* MoRu2, (0001)-oriented film, thickness ~13 Å, Co replacing the outermost Ru atoms: DFT (PBEsol) net moment 0.25 μB per atom
* Sb6Se4Te5 (space group C2/m): r²SCAN+D3(BJ) lattice constant a 20.55 Å, lattice constant b 4.170 Å, lattice constant c 14.01 Å, density 6.091 g/cm³, mean distance to the nearest neighbour 2.882 Å, β of the conventional cell 130.1 °
* CuAl2-type Ta2Ni: r2SCAN meta-GGA lattice constant a 6.189 Å, lattice constant c 4.842 Å [observed: a = 6.197, c = 4.86 Å (diffraction)]
* Na2PtS2 (space group Immm), (010) facet, film thickness 9.9 Å: GAM electron affinity 4.58 eV
* Pd3Tl2Se2 (space group R-3m): HSE06 hybrid DFT density of states within about 0.4 eV of the Fermi level 0.408 states/eV per atom
* W2Ir3Zn (space group P4/mmm), neutral N interstitial, 24-atom cell, from the pure elements: PET-OMat-S (machine-learned potential) defect formation energy 0.93 eV
* Ti5C4O (space group R-3m), nitrogen atom occupying a carbon lattice site (site 1 of 2), on 1 of 16 sublattice sites: HSE06 hybrid DFT density of states within about 0.4 eV of the Fermi level 0.296 states/eV per atom
* TiCo2Al5 (space group I4/mmm): TM density of states within about 0.4 eV of the Fermi level 0.466 states/eV per atom
* Sr2HfSnO6 (space group P21/c), neutral vacant strontium site, 40-atom supercell: HISS computed widest gap near the Fermi level 5.676 eV, computed gap between filled and empty levels 0.557 eV, net spin moment of the cell 2 μB, largest spin moment on one atom 0.667 μB
* molybdenum mononitride (space group P63/mmc), zinc atom occupying a molybdenum lattice site (site 1 of 2), 25% Zn-doped: DFT-LDA density of states within about 0.4 eV of the Fermi level 0.246 states/eV per atom
* LaCo (space group R-3m): r2SCAN meta-GGA density of states within about 0.4 eV of the Fermi level 1.466 states/eV per atom
* BaFeCoP2 (space group I-4m2), neutral vacant cobalt site, relative to the pure elements, supercell of 25 atoms: DFT-LDA (remark: doubtful: it includes the strain energy of another functional's geometry) defect formation energy 2.19 eV